How well do first-principles methods describe alpha-Se2Br2?

Volume. Experiment gives 31.48 Å³/atom (diffraction). Calculations give 28.55 Å³/atom with rev-vdW-DF2, 30.99 Å³/atom with r2SCAN+D4 and 29.91 Å³/atom with r2SCAN+rVV10.